First-principles data

Task: estimate the HSE06 result for K2CdGeS4 [I-42m].
Answer: theoretical direct gap Eg^dir 3.84 eV and theoretical Eg^SOC 3.70 eV

Task: estimate the HSE06 result for Hf2TiO6 [#60].
Answer: theoretical direct gap Eg^dir 5.14 eV

Q: What does HSE06 give for Tl4Mg3F10 [#139]?
A: The theoretical direct gap Eg^dir is 4.65 eV.

Task: estimate the r2SCANh result for molybdenum(III) oxide (Mo2O3) [#167].
Answer: theoretical direct gap Eg^dir 0.19 eV and volumetric mass density 7.45 g/cm^3

Task: estimate the HSE06 result for Sc11Ga20VO48 [F222].
Answer: theoretical direct gap Eg^dir 4.55 eV

Task: estimate the HSE06 result for Cs3Bi2I6Cl3 [P-3m1].
Answer: theoretical direct gap Eg^dir 2.68 eV and theoretical Eg^SOC 1.88 eV
In experiments on Cs3Bi2I6Cl3 (P-3m1), the optical gap is 2.07 eV and the band gap is 2.07 eV.

Q: What does HSE06 give for LiAgTiF6 [P-31c]?
A: The theoretical direct gap Eg^dir is 4.19 eV.

Q: What does HSE06 give for Cd2Ga2O5 [#61]?
A: The theoretical direct gap Eg^dir is 2.35 eV.

Task: estimate the HSE06 result for BaCdAl4O8 [#44].
Answer: theoretical direct gap Eg^dir 5.53 eV, theoretical Eg^SOC 5.09 eV, volumetric mass density 4.46 g/cm^3 and E_hull (compound itself excluded from the hull) 16 meV atom⁻¹

Q: What does HSE06 give for Bi7Ta3O18 [P1]?
A: The theoretical direct gap Eg^dir is 3.92 eV, the theoretical Eg^SOC is 3.39 eV, the volumetric mass density is 9.18 g/cm^3 and the E_hull (compound itself excluded from the hull) is 4 meV atom⁻¹.
Experiment gives Bi7Ta3O18 (phase not stated) a density of 9.395 g/cm³ (from XRD lattice parameters).

Task: estimate the HSE06 result for AsS2 [#12].
Answer: theoretical direct gap Eg^dir 1.83 eV

Q: What does HSE06 give for Fe2WO6 [#136]?
A: The theoretical direct gap Eg^dir is 3.28 eV and the theoretical Eg^SOC is 3.20 eV.

Task: estimate the HSE06 result for MgHfF6 [Fm-3m].
Answer: theoretical direct gap Eg^dir 9.73 eV

Q: What does HSE06 give for Ca3VN3 [Cmcm]?
A: The theoretical direct gap Eg^dir is 1.88 eV.

Q: What does HSE06 give for CuCdAlTe3 [#8]?
A: The theoretical direct gap Eg^dir is 1.52 eV.

Task: estimate the vdW-DF-cx result for 1T-hafnium diselenide [#164].
Answer: theoretical direct gap Eg^dir 1.34 eV
In the lab, it shows a smallest direct gap of 2.02 eV (1T, reflectivity).

Q: What does HSE06+D3 give for zinc tin nitride (ZnSnN2) [#156]?
A: The theoretical direct gap Eg^dir is 2.29 eV, the theoretical Eg^SOC is 1.99 eV, the volumetric mass density is 7.47 g/cm^3 and the E_hull (compound itself excluded from the hull) is 110 meV atom⁻¹.

Task: estimate the HSE06 result for SrCa4O5 [#12].
Answer: theoretical direct gap Eg^dir 5.48 eV

Q: What does HSE06 give for CdC4N2H14Cl4 [#14]?
A: The theoretical direct gap Eg^dir is 4.85 eV and the theoretical Eg^SOC is 4.84 eV.

Q: What does HSE06 give for Mg3BiSb [#156]?
A: The theoretical direct gap Eg^dir is 1.03 eV.

Task: estimate the HSE06 result for SrCu2GeSe4 [#40].
Answer: theoretical direct gap Eg^dir 1.95 eV, theoretical Eg^SOC 1.81 eV, volumetric mass density 5.18 g/cm^3 and E_hull (compound itself excluded from the hull) -12 meV atom⁻¹
Experimentally, SrCu2GeSe4 (Ama2) has a density of 5.279 g/cm³ (orthorhombic, single crystal, from X-ray cell).

Task: estimate the HSE06 result for NaSbSe2 [R-3m].
Answer: theoretical direct gap Eg^dir 1.38 eV
Experimentally, NaSbSe2 (Fm-3m) has a band gap of 1.3 eV (298 K, approximate).

Q: What does HSE06 give for rynersonite (calcium metatantalate)?
A: The theoretical direct gap Eg^dir is 5.11 eV, the volumetric mass density is 7.38 g/cm^3 and the E_hull (compound itself excluded from the hull) is -25 meV atom⁻¹.

Q: What does HSE06 give for In4GeS4 [#205]?
A: The theoretical direct gap Eg^dir is 2.01 eV, the theoretical Eg^SOC is 1.96 eV, the volumetric mass density is 4.66 g/cm^3 and the E_hull (compound itself excluded from the hull) is -9 meV atom⁻¹.